Calculated properties

Crystal, Space group, System, Theory, Remark, Result, expt.
Bi2O2Se, I4/mmm, "neutral Se-on-Bi antisite, 25-atom cell", DFT (PBE), -, calculated max. energy gap near EF 0.332 eV; calculated HOMO-LUMO gap 0.000 eV, -
CdO, Fm-3m, "(001) surface, 11.8 Å film", DFT (PBEsol), -, mean density of states in a window of roughly ±0.2 eV centred on EF 0.059 states/eV per atom, -
wurtzite boron nitride, -, -, PBE+D3(BJ), -, average volume per atom 5.9 Å3/atom, BN (F-43m): volume 5.91 Å³/atom (diffraction)
ordered Al0.5InGa0.5O3, R3, -, MACE-MPA-0 (machine-learned potential), -, B0 180 GPa, -
NbW2Mo3, Cmm2, -, DFT (PBE), -, length of lattice vector a 3.187 Å; b-axis lattice constant 4.517 Å; unit-cell parameter c 13.55 Å; theoretical density 12.74 g/cc; mean NN distance 2.738 Å; shortest interatomic distance 2.718 Å, -
Ta2NbMoC3, Pm, -, r2SCAN meta-GGA, -, heat of formation -0.51 eV/atom, -
SrEuTi2O6, Fm-3m, -, DFT (PBE), -, magnetic moment 0.68 μB per atom, -
NaAgClBr, R3m, -, DFT (PBEsol), -, average volume per atom 22.7 Å3/atom, -
(001) NaSb surface, P21/c, 16.4 Å thick layer, PW91, -, VBM depth below vacuum 3.47 eV, -
ordered TaAs0.75P0.25, C2, "neutral vacant Ta site (VTa) (site 2 of 3), 32 atoms per supercell, pure elements as reference", PET-MAD-S 1.6 (machine-learned potential), -, formation energy 1.97 eV, -
InSe, -, "Zn substituting for In in a sheet, 1 in 24", HSE06+D3(BJ), -, net magnetic moment of the simulation cell (spin only) 1 μ_B; maximum site-projected spin moment 0.175 μ_B, -
SnSi5Ge5C, Pm, "In atom occupying a Si lattice site (InSi) (site 1 of 5), 1 out of 10", DFT (PBE), doubtful: it includes the strain energy of another functional's geometry, substitution energy -0.83 eV, -
ordered ZnS0.2Se0.6Te0.2, Imm2, -, DFT (PBE), doubtful: it includes the strain energy of another functional's geometry, heat of formation -0.58 eV/atom, -
(11-20) GaAl2As3 surface, P3m1, 4.0 Å thick layer, DFT-LDA, doubtful: it includes the strain energy of another functional's geometry, surface energy per unit area 0.75 J m-2, -
MgZn2O3, P-3m1, "neutral vacant Zn site (VZn), biaxial ε∥ = +3% in (0001) ({111} in cubic indices), 24 atoms/cell, μi from the pure elements", DFT (PBE), doubtful: it includes the strain energy of another functional's geometry, formation energy 4.39 eV, -
Fe7NiB4, Amm2, -, DFT (PBE), -, average volume per atom 9.0 Å3/atom, -